Experimentally, CaAl2S4 (Fddd) has a band gap of 4.63 eV (single crystal, 300 K, optical energy gap).
Q: What does DD-PBE0 give for CaAl2S4 in R-3m?
A: The theoretical minimum direct energy gap is 3.293 eV.

Task: estimate the GW (G₀W₀@r²SCAN) result for Na<sub>2</sub>AlH<sub>5</sub> in No. 123.
Answer: theoretical minimum direct energy gap 4.878 eV

Q: What does r²SCAN give for TeSe<sub>2</sub> in No. 5 (uniaxial strain ε = -0.8% along [010])?
A: The theoretical minimum direct energy gap is 1.335 eV.

Q: What does revPBE0 give for WMoO<sub>6</sub> in No. 160 (at 6 GPa)?
A: The theoretical minimum direct energy gap is 4.200 eV.